Simulation summary

When Ir1 Pd3 in Pm-3m is calculated with HSE12, the density of states within about 0.2 eV of the Fermi level is 0.578 states/eV per atom.
We ran LDA on delta′-NbN in P63/mmc (+2.25% shear strain between [0001] and [1-100]) and found that its density of states within about 0.2 eV of the Fermi level is 0.212 states/eV per atom and its mean Fermi velocity is 4.437 10⁵ m/s.
We ran r2SCAN on Al5 As3 Ga2 P4 in R3m (+0.5% biaxial strain in the (10-10) plane) and found that its calculated band gap is 1.48 eV.
We ran r2SCAN+rVV10 on Al6 Co1 Rh5 in Cmmm and found that its density of states within about 0.4 eV of the Fermi level is 0.323 states/eV per atom.
We ran HSE06 on TiSn3O8 in Immm (+1% biaxial strain in the (001) plane) and found that its calculated band gap is 3.63 eV.
We ran MS0 on Mg2 Pb1 S3 in P3m1 and found that its volume is 26.2 Å³ per atom.
We ran PBEsol on Lu2 O1 Sn1 in P4/nmm (+4.5% uniaxial strain along [110]) and found that its density of states within about 0.2 eV of the Fermi level is 0.165 states/eV per atom, its energy relative to the unstrained cell is 22.71 meV/atom and its uniaxial stress, positive in tension is 7.901 GPa.
When Cs2 H1 I1 in P4/mbm is calculated with HSE06@PBE, the calculated band gap is 3.83 eV.
We ran MACE-MPA-0 (machine-learned potential) on Hg1 Li4 P2 in R-3m and found that its shear modulus (Hill average) is 18.80 GPa, its Young's modulus (Hill average) is 47.97 GPa, its elastic constant C11 is 76.92 GPa, its elastic constant C12 is 20.67 GPa, its elastic constant C13 is 11.55 GPa and its elastic constant C33 is 80.19 GPa.
When C2 Hf5 Zr1 in C2 is calculated with SevenNet-0 (machine-learned potential) (remark: without LO-TO splitting), the top optical phonon is 621 cm⁻¹.
We ran r2SCAN on Co4 Nb1 Ti5 in P4/mmm and found that its lattice constant a is 2.982 Å, its lattice constant c is 15.95 Å, its density is 6.649 g/cm³, its mean distance to the nearest neighbour is 2.615 Å, its shortest distance from Nb to its first shell of neighbours is 2.897 Å and its longest distance from Nb to its first shell of neighbours is 2.982 Å.
We ran r2SCAN+rVV10 on C7H8Se in P2_1 and found that its hole mass (harmonic mean over directions) is 3.007 m_e.
When Fe1 Ni1 Pd2 in P2/m is calculated with AM05, the density of states within about 0.2 eV of the Fermi level is 0.977 states/eV per atom, the mean Fermi velocity is 3.034 10⁵ m/s, the spin polarisation near the Fermi level is -69.46 % and the largest spin moment on one atom is 3.071 μB.
When As3 P1 Si4 Ti2 V2 in I4mm is calculated with MS1, the density of states within about 0.4 eV of the Fermi level is 0.339 states/eV per atom.
We ran r2SCAN on triclinic copper tungstate in P-1 (+1% uniaxial strain along [001]) and found that its calculated band gap is 0.00 eV. Experiment gives unstrained CuWO4 (triclinic, wolframite-related, P-1) a band gap of 2.3 eV (300 K, optical absorption).
We ran HSE06 on β-lithium nitride and found that its mean electron mass is 0.35 electron masses.